Compound	Space group	System	Functional	Volume per atom [Å^3/atom]	expt.
orthorhombic SnPbO₃	Amm2	-3.6% equibiaxial strain in (001)	DFT (PBEsol)	13	unstrained SnPbO3 (Fd-3m): volume = 15.39 Å³/atom (diffraction)
monoclinic Sb₄Te₃Se₃	Cm	-1.5% equibiaxial strain in (001)	PET-OMAD-S (machine-learned potential)	28	-
trigonal Pd₃CoSe₂Te₂	P3m1	-	MACE-MPA-0 (machine-learned potential)	20	-
orthorhombic Co₅Cu₃	Fmm2	-1.5% equibiaxial strain in (010)	SevenNet-0 (machine-learned potential)	11	-